Formula	Symmetry	System	measured	Functional	Remark	Result
orthorhombic NbMgPBr	Pmm2	-	-	DFT (PBEsol)	-	density 3.936 g/cc; average nearest-neighbor distance ⟨dNN⟩ 2.435 Å; unit-cell parameter a 3.638 Å; cell length b 4.123 Å; length of lattice vector c 6.415 Å; ⟨dNN⟩ (Nb site, 4-fold coordination) 2.500 Å
monoclinic AgLiP2S6	C2	-	-	DFT (PBEsol)	-	density 3.033 g/cc; average nearest-neighbor distance ⟨dNN⟩ 2.146 Å; unit-cell parameter a 11.08 Å; cell length b 6.827 Å; length of lattice vector c 6.605 Å; lattice parameter β (conventional cell) 126.0 degrees
ZrW4C5	P-6m2	-	-	DFT (PBEsol)	-	density 13.67 g/cc; average nearest-neighbor distance ⟨dNN⟩ 2.192 Å; unit-cell parameter a 2.946 Å; length of lattice vector c 14.32 Å; ⟨dNN⟩ (Zr site, 6-fold coordination) 2.345 Å
orthorhombic Sn2MgO3	Cmc21	-	-	DFT (PBEsol)	-	density 5.057 g/cc; average nearest-neighbor distance ⟨dNN⟩ 2.060 Å; unit-cell parameter a 3.328 Å; cell length b 21.09 Å; length of lattice vector c 5.795 Å; ⟨dNN⟩ (Sn site, 4-fold coordination) 2.334 Å
Ba2PTaS6	R-3	-	-	DFT (PBE)	-	density 4.871 g/cc; average nearest-neighbor distance ⟨dNN⟩ 2.596 Å; unit-cell parameter a 6.950 Å; length of lattice vector c 16.60 Å; ⟨dNN⟩ (P site, 6-fold coordination) 2.458 Å
CrTiWN3	P3m1	-	-	DFT (PBE)	doubtful	density 9.571 g/cc; average nearest-neighbor distance ⟨dNN⟩ 2.075 Å; unit-cell parameter a 2.927 Å; length of lattice vector c 15.23 Å; ⟨dNN⟩ (W site, 6-fold coordination) 2.193 Å
tetragonal TiZrBa2O6	P4/mmm	-	-	DFT (PBE)	-	density 5.986 g/cc; average nearest-neighbor distance ⟨dNN⟩ 2.206 Å; unit-cell parameter a 5.830 Å; length of lattice vector c 4.160 Å; ⟨dNN⟩ (Ba site, 12-fold coordination) 2.924 Å
Sn2SiGeTe8	Pmmm	-	-	r2SCAN meta-GGA	-	density 5.742 g/cc; average nearest-neighbor distance ⟨dNN⟩ 2.806 Å; unit-cell parameter a 4.258 Å; cell length b 9.516 Å; length of lattice vector c 9.700 Å; avg. 1NN shell distance (Te site) 2.855 Å
cubic ZrS2O6	Pa-3	-	-	DFT (PBE)	-	density 2.737 g/cc; average nearest-neighbor distance ⟨dNN⟩ 1.613 Å; unit-cell parameter a 8.481 Å; ⟨dNN⟩ (Zr site, 6-fold coordination) 2.093 Å
rock-salt CdS	Fm-3m	started as Pmmn	a = 5.464 Å (powder); CdS (hexagonal, P63mc): density 4.82 g/cm³ (298 K)	PBE+D3(BJ)	-	density 6.019 g/cc; average nearest-neighbor distance ⟨dNN⟩ 2.711 Å; unit-cell parameter a 5.423 Å; minimum Cd–neighbor distance d_min 2.711 Å
tetragonal Al2CoW	P4/mmm	-	-	DFT (PBEsol)	-	density 9.359 g/cc; average nearest-neighbor distance ⟨dNN⟩ 2.506 Å; unit-cell parameter a 2.738 Å; length of lattice vector c 7.022 Å; ⟨dNN⟩ (W site, 8-fold coordination) 2.777 Å
trigonal AlInN2	P3m1	-	-	DFT-LDA	-	density 5.608 g/cc; average nearest-neighbor distance ⟨dNN⟩ 1.937 Å; unit-cell parameter a 3.278 Å; length of lattice vector c 5.404 Å; ⟨dNN⟩ (In site, 4-fold coordination) 2.097 Å
rhombohedral Zn2Cd2Be3S7	R3m	-	-	DFT (PBEsol)	-	density 3.907 g/cc; average nearest-neighbor distance ⟨dNN⟩ 2.205 Å; unit-cell parameter a 3.703 Å; length of lattice vector c 65.17 Å; avg. 1NN shell distance (S site) 2.255 Å
cubic TiSnBa2O6	Fm-3m	(001) biaxial strain, ε = +2%	-	DFT (PBE)	-	density 6.307 g/cc; average nearest-neighbor distance ⟨dNN⟩ 2.195 Å; shortest Ti nearest-neighbour distance 1.966 Å; longest center-to-vertex distance in the Ti coordination polyhedron 2.038 Å; strain component in the direction normal to (001) -1.294 %
tetragonal Sc2YLaO6	P4/mmm	-	-	DFT (PBEsol)	-	density 5.387 g/cc; average nearest-neighbor distance ⟨dNN⟩ 2.155 Å; unit-cell parameter a 3.996 Å; length of lattice vector c 7.988 Å; ⟨dNN⟩ (Sc site, 6-fold coordination) 1.998 Å
rocksalt NaF	Fm-3m	-	density 2.8 g/cm³ (villiaumite, mineral specific gravity), a = 4.62 Å (298 K)	DFT (PBE)	-	density 2.692 g/cc; average nearest-neighbor distance ⟨dNN⟩ 2.348 Å; unit-cell parameter a 4.696 Å; ⟨dNN⟩ (Na site, 6-fold coordination) 2.348 Å
rhombohedral La2RuBiO6	R3	-	-	DFT (PBE)	-	density 7.453 g/cc; average nearest-neighbor distance ⟨dNN⟩ 2.174 Å; unit-cell parameter a 5.967 Å; length of lattice vector c 14.82 Å; avg. 1NN shell distance (La site) 2.446 Å
tetragonal RhMnTi2	P4/mmm	-	-	DFT (PBEsol)	-	density 7.821 g/cc; average nearest-neighbor distance ⟨dNN⟩ 2.569 Å; unit-cell parameter a 2.986 Å; length of lattice vector c 6.037 Å; ⟨dNN⟩ (Rh site, 8-fold coordination) 2.651 Å
rhombohedral ZnSiSb2	R3m	-	-	DFT (PBEsol)	-	density 5.110 g/cc; average nearest-neighbor distance ⟨dNN⟩ 2.578 Å; unit-cell parameter a 4.277 Å; length of lattice vector c 20.74 Å; avg. 1NN shell distance (Sb site) 2.658 Å
monoclinic Na5In3O4	C2/m	-	-	DFT (PBEsol)	-	density 4.207 g/cc; average nearest-neighbor distance ⟨dNN⟩ 2.319 Å; unit-cell parameter a 11.63 Å; cell length b 6.402 Å; length of lattice vector c 6.458 Å; lattice parameter β (conventional cell) 120.8 degrees
NaFe4Sb12	Im-3	+4.5% biaxial strain in the (001) plane	-	DFT (PBE)	-	density 6.781 g/cc; average nearest-neighbor distance ⟨dNN⟩ 2.649 Å; shortest Sb nearest-neighbour distance 2.549 Å; longest center-to-vertex distance in the Sb coordination polyhedron 2.661 Å; strain component in the direction normal to (001) -1.790 %
tetragonal BaH2	P42/mnm	-	BaH2 (C29, Pnma): density 4.21 g/cm³	r2SCAN meta-GGA	-	density 3.077 g/cc; average nearest-neighbor distance ⟨dNN⟩ 2.628 Å; unit-cell parameter a 5.861 Å; length of lattice vector c 4.378 Å; minimum Ba–neighbor distance d_min 2.628 Å
Fe2RhPtB4	Pm	-	-	DFT (PBEsol)	-	density 10.56 g/cc; average nearest-neighbor distance ⟨dNN⟩ 2.020 Å; unit-cell parameter a 4.039 Å; cell length b 3.195 Å; length of lattice vector c 5.537 Å; lattice parameter β (conventional cell) 94.92 degrees
zincblende BeO	-	-	BeO (P63mc): density 2.9 g/cm³ (ceramic, 99.5% BeO)	DFT (PBE)	-	density 2.970 g/cc; average nearest-neighbor distance ⟨dNN⟩ 1.656 Å; unit-cell parameter a 3.824 Å; minimum Be–neighbor distance d_min 1.656 Å